With r²SCAN, we obtain for TiV2RuP4 (P21212) a largest local moment of 1.20 Bohr magnetons, a magnetisation μ_0M of 0.00 T, an absolute DOS spin polarization at E_F of 0.0 % and a magnetic energy difference ΔE = E_other − E_FM (lowest-energy other order) of -58.3 meV per magnetic atom.
With GGA-PBE, we obtain for RbFeSi₂O₆ (No. 43) a largest local moment of 3.59 Bohr magnetons, a magnetisation μ_0M of 0.00 T and a magnetic energy difference ΔE = E_other − E_FM (lowest-energy other order) of -22 meV per magnetic atom.
With r²SCAN, we obtain for Cs₆I₅ (No. 12) a largest local moment of 0.02 Bohr magnetons.
With r²SCAN, we obtain for MnZn2 (Fd-3m) a largest local moment of 4.08 Bohr magnetons, a magnetisation μ_0M of 0.00 T, an absolute DOS spin polarization at E_F of 0.0 % and a magnetic energy difference ΔE = E_other − E_FM (lowest-energy other order) of -71 meV per magnetic atom.
With GGA-PBE, we obtain for La₃MnI₃ (No. 11) a largest local moment of 2.85 Bohr magnetons, a magnetisation μ_0M of 0.09 T, an absolute DOS spin polarization at E_F of 12 % and a magnetic energy difference ΔE = E_other − E_FM (lowest-energy other order) of 5 meV per magnetic atom.
With GGA-PBE, we obtain for calcite-type VBO3 (R-3c) a largest local moment of 1.59 Bohr magnetons, a magnetisation μ_0M of 0.51 T, an absolute DOS spin polarization at E_F of 100 % and a magnetic energy difference ΔE = E_other − E_FM (lowest-energy other order) of 39.9 meV per magnetic atom. Experiment gives it a net moment of 0.362 μB/atom (from static magnetisation).
With GGA-PBE, we obtain for BaCuF2 (Fm-3m) a largest local moment of 0.32 Bohr magnetons, a magnetisation μ_0M of 0.00 T, an absolute DOS spin polarization at E_F of 0.0 % and a magnetic energy difference ΔE = E_other − E_FM (lowest-energy other order) of -14 meV per magnetic atom.
Calculations on GdMg₄Pd₂Ag₃ (No. 87) with r²SCAN yield a largest local moment of 7.11 Bohr magnetons, a magnetisation μ_0M of 0.46 T, an absolute DOS spin polarization at E_F of 13 % and a magnetic energy difference ΔE = E_other − E_FM (lowest-energy other order) of 1 meV per magnetic atom.